Crystal  Symmetry  Case  experiment  Method  Remark  Result
half-Heusler TiPtGe  F-43m  uniaxial strain ∥ [001]: -1%  -  PET-OMat-S (machine-learned potential)  -  elastic strain energy 0.599 meV/atom; applied uniaxial stress (σ > 0 for tension) -1.042 GPa
Cd7S3SeTe3  R3m  -  -  HSE06  -  ΔE_f -0.66 eV per atom
SnP  R3m  -  -  rVV10  -  atomic volume 27.6 Å^3/atom
Sr4Zr3PbO12  P-1  -  -  PBEsol  -  ΔE_f -2.99 eV per atom
AuGeP  P3m1  -  -  PET-OMat-S (machine-learned potential)  -  atomic volume 17.9 Å^3/atom
Ta3Sn  Pm-3n  (001) biaxial strain, ε = -1.2%  unstrained Ta3Sn (Pm-3n): volume 18.36 Å³/atom (diffraction)  r²SCAN  -  atomic volume 18.3 Å^3/atom
Hf2MnRh  P4/mmm  +1.6% uniaxial strain along [110]  -  PBEsol  -  atomic volume 16.0 Å^3/atom
CuIn  P63/mmc  -1.5% uniaxial strain along [1-100]  -  HSE06  doubtful: the k-mesh, or the interpolation on it, may be too coarse; without LO-TO splitting  highest Γ-point phonon frequency 223 cm⁻¹
ordered W0.625Mo0.375  Im-3m  with the lattice vectors of Ta5Mo3  -  r2SCAN+rVV10  -  average DOS within approximately ±0.2 eV of the Fermi level 0.459 states/eV per atom
Ga2AlB2P5  R3m  -  -  PBEsol  -  elastic stiffness constant C33 254.9 GPa; elastic stiffness constant C44 54.98 GPa; Poisson's ratio (Hill) 0.241; empirical Vickers hardness estimate 9.851 GPa; longitudinal sound velocity v_l (polycrystalline) 7.468 km s⁻¹; polycrystalline shear wave velocity 4.361 km s⁻¹
TiCo2In  Fm-3m  -  -  LDA  -  frequency of the lowest Γ-point optical mode (negative values denote imaginary frequencies) 200.1 cm⁻¹
pseudocubic Si3P4  P-43m  (110) biaxial strain, ε = -1.5%  -  HSE06  -  computed direct band gap 0.917 eV
ordered Ga0.75Al0.25N  R3m  uniaxial strain ∥ [11-20]: +0.8%  -  PBEsol  -  atomic volume 11.2 Å^3/atom
La2TiNbGe2  P-4m2  -1% biaxial strain in the (001) plane  -  PBEsol  without LO-TO splitting  highest Γ-point phonon frequency 274 cm⁻¹
Mg3Cu2Ag3  P-62m  -  -  TPSS  -  average DOS within approximately ±0.2 eV of the Fermi level 0.326 states/eV per atom
Zr3SnH  Pm-3m  -  -  MACE-MPA-0 (machine-learned potential)  doubtful: the cell is unstable against strain in DFT  Voigt–Reuss–Hill shear modulus 42.95 GPa; E_Hill 116.3 GPa; elastic stiffness constant C11 159.3 GPa; elastic stiffness constant C12 120.1 GPa; elastic stiffness constant C44 72.02 GPa; Poisson's ratio (Hill) 0.354
CsAlTe2  C2/c  -  -  PBEsol  -  ΔE_f -0.81 eV per atom
KNaMgZnP2  Pmm2  -  -  PBEsol  -  maximum zone-centre vibrational frequency of the computational cell 345.7 cm⁻¹; ΔE_mix vs. P4mm KNaMg2P2 and P4mm KNaZn2P2 -3.812 meV/atom
Li2Ga2SeTe3  C2  -  -  r²SCAN  -  atomic volume 28.3 Å^3/atom
TaPd  P4/nmm  uniaxial strain ∥ [100]: -1.6%  -  r²SCAN  without LO-TO splitting  highest Γ-point phonon frequency 197 cm⁻¹
Ti8Fe2ZnCd  I4/mmm  -  -  SevenNet-0 (machine-learned potential)  doubtful: it relaxed to a cell whose proportions differ from the given one's by over 8%  atomic volume 15.9 Å^3/atom
Y2ScPt6Pd3  C2/m  -  -  HSEsol  -  computed band gap 0.00 eV
LaAuCdSb2  P3m1  on the lattice of LaAuZnSb2  -  r²SCAN  -  mean nearest-neighbour (NN) spacing 2.821 Å; average of the 4 shortest interatomic distances from the Cd site 2.803 Å
Al4InP4Sb  I-4  -  -  rev-vdW-DF2  doubtful: it includes the strain energy of another functional's geometry  ΔE_mix vs. I-4 In5P4Sb and I-4 Al5P4Sb 4.467 meV/atom